Simulation summary

BaCdTi2O6 in Fm-3m | HSE06, of the electrons alone, at long wavelengths | refractive index anisotropy (Δn): 0.000 | index of refraction: 2.401
SbNOF6 in Pa-3 | r2SCAN+rVV10 | formation energy from the elements: -1.9 eV atom⁻¹
(11-20) yttrium indium oxide surface in R-3 | r2SCAN+rVV10 | specific surface energy: 1.5 J m⁻²
barium tellurite in P4_1 | r²SCAN | formation energy from the elements: -2.1 eV atom⁻¹
CaPt3O6 in Immm | r²SCAN | degree of cancellation of the positive thermal expansivity contribution by negative-γ phonon modes at T = 300 K (r2SCAN meta-GGA): 0.00 % | fully quasi-harmonic mean linear thermal expansivity at T = 300 K computed with r2SCAN: 6.9 10⁻⁶/K
nevskite (bismuth monoselenide) | r2SCAN+rVV10 | crystallographic density D_x: 7.96 g/cc | energy above the convex hull of competing phases: 5 meV per atom | cohesive energy E_c: 2.98 eV atom⁻¹ | total density of states (TDOS) at E_F: 0.06 per eV per atom [measured: density = 8.31 g/cm³ (nevskite, from X-ray cell)]
GaZr2NbO8 in I-42m | HSE06 | theoretical energy gap: 4.4 eV
V11RuSi4 in I-42m | r²SCAN | bulk modulus K: 218 GPa
Hg2Ni3TeO8 in P4_332, temperature: 300 | PBEsol (remark: without scattering by electrons or spins) | maximum directional κ_lat at T = 300 K from the phonon BTE with PBEsol force constants: 1.10 W/m·K | directionally averaged isotopically pure lattice thermal conductivity κ_lat at 300 K from the Boltzmann transport equation with the PBEsol functional: 1.10 W/m·K | a-axis lattice thermal conductivity at 300 K (BTE, PBEsol): 1.10 W/m·K | BTE-calculated LTC parallel to the b axis at 300 K using the PBEsol functional: 1.10 W/m·K | c-axis lattice thermal conductivity at 300 K (BTE, PBEsol): 1.10 W/m·K
SnSb4As3 in P-3m1 | G0W0@r2SCAN | inelastic lifetime τ of 2 eV electrons in the G0W0 approximation: 12.3 fs | G0W0 electron inelastic mean free path at 2 eV: 5.4 nm | G0W0 electron inelastic mean free path at 5 eV: 1.3 nm | G0W0 hole lifetime at 2 eV: 15.8 fs | G0W0 hole inelastic mean free path at 2 eV: 9.3 nm
CaSiTeO6 in P6_322 | r²SCAN | theoretical energy gap: 4.2 eV
wurtzite-derived zinc silicon nitride | MPB, on r2SCAN with the gap of HSE06 | minimum wavelength for anomalous GVD in a waveguide: 528 nm
Ca3ReN3 in Cmcm | r²SCAN | modulus of rigidity: 60 GPa | Young's modulus of elasticity: 148 GPa
cubic Laves phase LaOs2 | r²SCAN | average volume per atom: 19 Å^3/atom [measured: volume = 19.29 Å³/atom (diffraction)]
AsTeSe4 in C2/m | r2SCAN+rVV10 | magnetization M: 0.0 Bohr magnetons per atom
Ga2TeSe in P63mc | r2SCAN+D4 | bulk modulus K: 27 GPa
NbVO5 in Pnma | r2SCAN+U | formation energy from the elements: -2.7 eV atom⁻¹
CrGe2 in I4/mmm | r²SCAN | average volume per atom: 15 Å^3/atom
Na14Cu7Ti5Sn2O28 in P-1 | r2SCAN+U (remark: the magnetic order is undecided) | magnetization M: 0.1 Bohr magnetons per atom
Mn2Si in P-62m | r²SCAN | average volume per atom: 13 Å^3/atom
SrC6H in P-6m2 | r²SCAN | magnetization M: 0.0 Bohr magnetons per atom
ordered HgAs0.5P1.5 in P2_1, temperature: 300 | Boltzmann equation in r2SCAN+rVV10 | orientation-averaged phonon thermal conductivity at 300 K from r²SCAN Boltzmann transport calculations: 1.16 W/m·K | worst-direction phonon thermal conductivity k_ph at 300 K (Boltzmann transport, r2SCAN): 0.90 W/m·K | ratio of maximum to minimum directional lattice thermal conductivity at 300 K from the Boltzmann transport equation with the r2SCAN functional: 1.59 | average relative linewidth ⟨Γ/ω⟩ at 300 K from the r2SCAN phonon Boltzmann equation: 2.35 % | off-diagonal share of the lattice thermal conductivity at 300 K from r2SCAN Boltzmann transport: 5.13 %
Be3PdTe4 in P-4m2 | HSE06 | theoretical energy gap: 1.0 eV
La9BiP6S2 in R-3 | r2SCAN, with independent particles | film extinction coefficient at 193 nm: 2.03 | film n at 193 nm: 2.07 | thickness giving an optical density (OD) of 3 at a wavelength of 193 nm: 52 nm